Calculated properties

Calculations on Sn2SSe (Pmm2) (-1.5% uniaxial strain along [010], other dimensions held) with GGA-PBEsol yield an E(ε) − E(0) of 2.746 meV atom⁻¹ and a stress along the uniaxial loading direction (positive for tension) of -2.346 GPa.

Calculations on C5SiN8 (I-4) with PET-OMat-S (machine-learned potential) yield a bulk modulus of 174 GPa.

Calculations on ordered VTa0.5Nb0.5O4 (Immm) (ferromagnetic configuration) with r²SCAN yield an electronic density of states near the Fermi level (within about 0.4 eV) of 0.395 states/eV per atom, a spin polarization near the Fermi level of 92.36 % and a largest on-site spin moment of 1.771 Bohr magnetons.

Calculations on MgZr2TiBi2 (Immm) with GGA-PBE yield a maximum distance from Ti to its first-shell neighbors of 3.141 angstrom.

Calculations on an isolated sheet of ordered SnSeTe0.25S0.75 with GGA-PBE yield a ΔHf of -0.28 eV atom⁻¹.

With GFN1-xTB (tight binding), we obtain for PdB3P3 (Amm2) an electronic density of states near the Fermi level (within about 0.2 eV) of 0.103 states/eV per atom.

With GFN1-xTB (tight binding), we obtain for Al2PAs (P3m1) a shear modulus (VRH average) of 32.97 GPa, a polycrystalline Young's modulus (Hill) of 85.22 GPa, a single-crystal elastic constant C11 of 116.7 GPa, a single-crystal elastic constant C12 of 51.74 GPa, a single-crystal elastic constant C13 of 35.47 GPa and a single-crystal elastic constant C33 of 137.2 GPa.

Calculations on WSeO6 (P21) (on the lattice of WMoO6) with r²SCAN (remark: doubtful) yield a reciprocal of the direction-averaged inverse hole effective mass of 1.739 m₀.

Calculations on Ru3Pt (Pmm2) (+1.6% uniaxial strain along [010]) with GGA-PBE yield an electronic density of states near the Fermi level (within about 0.2 eV) of 1.094 states/eV per atom and an average Fermi velocity of 3.912 10⁵ m/s.

With PBE+D3(BJ), we obtain for In3Te4 (R-3m) ((0001)-plane biaxial strain: +2.4%) a volume of 30.8 Å³/atom.

Calculations on Hf4Ti3N7 (C2/m) (+2% [010] uniaxial strain) with r²SCAN yield a volume of 10.9 Å³/atom.

Calculations on Ti (R-3m) with GGA-PBEsol yield a density of 4.752 g/cm^3, a mean nearest-neighbour (NN) spacing of 2.840 angstrom, a cell parameter a of 2.891 angstrom, a c-axis length of 20.80 angstrom and a minimum distance from Ti to any other atom of 2.840 angstrom. In experiments on Ti (P63/mmc), the density is 4.5 g/cm³ (wire).

Calculations on RuPt2Ni2Si4 (P3m1) with GGA-PBE yield a density of 8.897 g/cm^3, a mean nearest-neighbour (NN) spacing of 2.369 angstrom, a cell parameter a of 3.963 angstrom, a c-axis length of 9.895 angstrom and an average Ru-site bond length (8 nearest neighbors) of 2.525 angstrom.

Calculations on ScInGa2O6 (R3) ((0001)-plane biaxial strain: +2.4%) with HSE yield a calculated smallest direct gap of 3.891 eV.

With GGA-PBEsol, we obtain for Ti3Mn3InP (Amm2) (with the lattice vectors of Ti3Mn3InAs) (remark: doubtful) an electronic density of states near the Fermi level (within about 0.2 eV) of 0.834 states/eV per atom, a spin polarization near the Fermi level of -14.73 % and a largest on-site spin moment of 2.389 Bohr magnetons.

With revTPSS, we obtain for ordered TiSi0.5Ge0.5 (C2/m) (shear strain of +5.4% between the [001] and [010] directions) a calculated E_gap of 0.00 eV.

Calculations on LiAg2 (P-3m1) with r²SCAN yield a calculated E_gap of 0.00 eV.

With GGA-PBEsol, we obtain for cementite-type Pd3P (+1.6% [010] uniaxial strain) a volume of 14.3 Å³/atom. Experimentally, unstrained Pd3P (Pnma) has a volume of 14.35 Å³/atom (diffraction).

With SCAN, we obtain for ZrRuPtSi2 (I-4m2) a calculated E_gap of 0.00 eV.

Calculations on Cd3SiS (P3m1) with MACE-MPA-0 (machine-learned potential) (remark: doubtful: it relaxed to a cell whose proportions differ from the given one's by over 8%) yield a volume of 22.5 Å³/atom.

With GGA-PBEsol, we obtain for Hf2BO (R-3m) an electronic density of states near the Fermi level (within about 0.2 eV) of 0.305 states/eV per atom and an average Fermi velocity of 6.531 10⁵ m/s.

With SevenNet-l3i5 (machine-learned potential), we obtain for ZnSiPAs (R3m) ((0001)-plane biaxial strain: -1%) a volume of 20.7 Å³/atom.

Calculations on Ti5Co11 (P4mm) with MEAM (force field) yield a single-crystal elastic constant C44 of 102.6 GPa, a VRH Poisson's ratio of 0.334, a longitudinal sound velocity vl (polycrystalline) of 5.959 km s⁻¹, a transverse sound velocity vt of the polycrystalline aggregate of 2.975 km s⁻¹ and a Debye temperature (elastic) of 434.6 K.

Calculations on KCoV2O7 (P2/c) with r²SCAN yield a largest on-site spin moment of 0.000 Bohr magnetons.

Calculations on K4MnCu3F12 (Cmmm) with PBE+U yield a volume of 14.1 Å³/atom.

Calculations on ordered In0.75Al0.25Sb0.75As0.25 (Pm) with GGA-PBE yield a volume of 32.9 Å³/atom.

Calculations on ordered WS1.5Se0.5 (P3m1) with PET-OMat-S (machine-learned potential) (remark: doubtful: it includes the strain energy of another functional's geometry) yield a ΔHf of -0.72 eV atom⁻¹.

With GGA-PBE, we obtain for BaSrIn2O5 (Cc) ([100] axis strained by +1.5%, remaining dimensions unchanged) (remark: doubtful) a reciprocal of the direction-averaged inverse hole effective mass of 0.771 m₀.

With PET-OMAD-S (machine-learned potential), we obtain for cubic CdSe (F-43m) a bulk modulus of 51 GPa. Experiment gives CdSe (P63mc) a bulk modulus of 53 GPa.

Calculations on WMoSSe3 (P3m1) (+2% biaxial strain in the (0001) plane) with PBE+D3(BJ) yield an E(ε) − E(0) of 10.87 meV atom⁻¹ and an average in-plane normal stress (+ tensile, − compressive) of 4.511 GPa.

Calculations on MgPbO2 (P4/nmm) (-0.8% uniaxial strain along [001]) with GGA-PBEsol yield a volume of 17.9 Å³/atom.

With GGA-PBE, we obtain for CsPdIn (F-43m) (at p = 1.5 GPa) an electronic density of states near the Fermi level (within about 0.2 eV) of 0.426 states/eV per atom and an average Fermi velocity of 3.551 10⁵ m/s.